DFT results

With DFT-r2SCAN, we obtain for Heusler LiPd2Ge in Fm-3m a ΔH_f of -0.6 eV atom⁻¹.
With DFT-r2SCAN, we obtain for ordered Hg₀.₂₅Zn₀.₇₅Se in No. 121 a cell volume per atom of 24 Å^3/atom.
With r²SCAN+rVV10, we obtain for ClO₂F₇ in No. 5 a ΔH_f of -0.5 eV atom⁻¹.
With r²SCAN+rVV10, we obtain for K₂Se₃ (potassium triselenide) in No. 36 a cell volume per atom of 30 Å^3/atom. As measured, it has a volume of 30.89 Å³/atom (diffraction).